Task: estimate the HSEsol result for chalcopyrite CuGaSe2 in I-42d.
Answer: calculated E_g (direct) 1.263 eV
In the lab, CuGaSe2 (I-42d) shows a band gap of 1.7 eV (chalcopyrite, 298 K).

Task: estimate the DFT (r2SCAN) result for AgInCl4 in C2/m, #12.
Answer: electron effective mass m* 0.50 mₑ

Task: estimate the mBJ result for Cd4SSeTe2 in P3m1, #156.
Answer: directionally averaged hole effective mass (harmonic mean) 0.410 mₑ

Q: What does AM05 give for cubic BaSnO3 in Pm-3m?
A: The isotropic Poisson ratio (VRH) is 0.208, the aggregate compressional wave velocity V_P is 6.071 km/s, the polycrystalline shear wave velocity is 3.684 km/s and the Debye temperature Θ_D from the average sound velocity is 498.1 K.
As measured, it has a Poisson's ratio of 0.22 (cubic, ceramic), a longitudinal speed of sound of 6373 m/s, or 6.373 km/s (cubic, ceramic, ultrasonic pulse-echo), a transverse speed of sound of 3.82 km/s (polycrystal, 95% dense, 295 K, ultrasonic pulse-echo) and a Debye temperature of 497 K (cubic, single crystal, calorimetric).

Q: What does PBEsol+D3(BJ) give for a 2D form of Zn3Pb2SiCl18?
A: The conduction band minimum below the vacuum level is 6.2 eV.

Task: estimate the DFT (r2SCAN) result for BaSi6N8 in Imm2 (+5.4% shear strain between [001] and [010]).
Answer: electron effective mass m* 1.08 mₑ

Task: estimate the PBE+U result for Eu3In4Ge in I4/mcm, #140.
Answer: volume 30 Å3/atom

Q: What does HSE06@PBE give for CdZn5S6 in P3m1, #156 (+1% isotropic strain within the (0001) plane)?
A: The calculated E_g (direct) is 2.532 eV.

Q: What does DFT (PBEsol) give for In2GaAlO6 in R3, #146?
A: The volume is 11 Å3/atom.

Task: estimate the DFT (PBE) result for α-titanium.
Answer: volume 17 Å3/atom
In the lab, it shows a volume of 17.64 Å³/atom (diffraction).

Q: What does DFT (PBE) give for zirconium silicate (ZrSiO4) in P21212, #18?
A: The electron effective mass m* is 1.00 mₑ.

Q: What does PW91 give for Ti3Mo3C4Si2 in P3m1, #156?
A: The calculated energy band gap is 0.0 eV.